Within HSEsol, Ti2MoSi (space group Ama2) is found to have an average DOS within approximately ±0.2 eV of the Fermi level of 0.700 states/eV per atom.

Within HISS, Ag2SnSTeSe (space group Cc) is found to have a calculated Eg of 1.23 eV.

Within DFT-PBEsol, Ti2Ir2RhPt3 (space group Fmmm) is found to have a ΔHf of -0.81 eV atom⁻¹.

TaRh2Cu (space group Pmmm) was studied in DFT-HSE06, where its transverse wave speed cT in a polycrystalline solid equals 2.723 km/s and its Debye temperature ΘD from the average sound velocity equals 373.9 K.

Within r2SCAN+D3(BJ), RbGaSbH (space group P3m1, no. 156) is found to have a hole effective mass mh* harmonically averaged over directions of 0.140 mₑ.

Within optB88-vdW, hafnium aluminum carbide (Hf2AlC) (space group C2/m, no. 12) is found to have an average DOS within approximately ±0.4 eV of the Fermi level of 0.310 states/eV per atom.

Within DFT-PBEsol, Zn5S2Se3 (space group Imm2, no. 44) (uniaxial ε_[010] = +2.4%, ε⊥ = 0) (remark: without LO-TO splitting) is found to have an ω_max(Γ) of 311 1/cm.

potassium thallium lead chloride (KTlPb2Cl6) (space group R3, no. 146) was studied in PET-MAD-S 1.6 (machine-learned potential) (remark: without LO-TO splitting), where its ω_max(Γ) equals 244 1/cm.

Within DFT-r2SCAN, ScNb2Al (space group P4/mmm) is found to have a ħω_p (directional average) of 3.525 eV, an in-plane Drude plasma frequency of 3.400 eV, a ħω_p,c of 3.763 eV, an orientation-averaged ρλ product of 16.59 10⁻¹⁶ Ω m², a product of resistivity and electron mean free path in the ab plane of 17.55 10⁻¹⁶ Ω m² and a ρλ along the c-axis of 14.94 10⁻¹⁶ Ω m².

Within SevenNet-l3i5 (machine-learned potential), intermetallic OsPt4 (space group I4/m, no. 87) is found to have a GH of 77.42 GPa, a VRH Young's modulus of 213.8 GPa, a c11 of 386.0 GPa, a c12 of 244.5 GPa, a c13 of 266.1 GPa and a c33 of 362.9 GPa.

cesium strontium bismuth bromide (CsSrBiBr6) (space group P312, no. 149) (+1.6% biaxial (11-20) strain at constant perpendicular cell length) was studied in r2SCAN+D4, where its relative permittivity εr (electronic contribution, averaged over directions) equals 2.825 and its mean long-wavelength refractive index equals 1.681.

Within DFT-PBEsol, RhPdZnAl (space group P4mm) is found to have a mean atomic volume of 13.5 Å3/atom.

Within r2SCAN+D3(BJ), scheelite-type yttrium orthovanadate is found to have a calculated smallest direct gap of 3.181 eV. In the lab, YVO4 (zircon, I41/amd) shows a band gap of 3.8 eV (single crystal, optical absorption and reflectance).

Within rVV10, hafnium tungstate (HfW2O8) (space group P-3m1, no. 164) ((0001) plane strained biaxially by -0.8%) (remark: doubtful: it relaxed to a cell whose proportions differ from the given one's by over 8%) is found to have a wavenumber of the lowest-lying optical phonon at the Brillouin zone centre (negative if imaginary) of 12.95 1/cm.

Within DFT-HSE06, zinc germanate (Zn2GeO4) (space group Cmmm, no. 65) (remark: without LO-TO splitting) is found to have an ω_max(Γ) of 753 1/cm. Experiment gives Zn2GeO4 (R-3) a highest zone-centre phonon of 802 cm⁻¹ (micro-Raman).

Within DFT-r2SCAN, K6H4IBr (space group C2/m) is found to have a mean K-site bond distance (CN = 6) of 3.074 angstrom.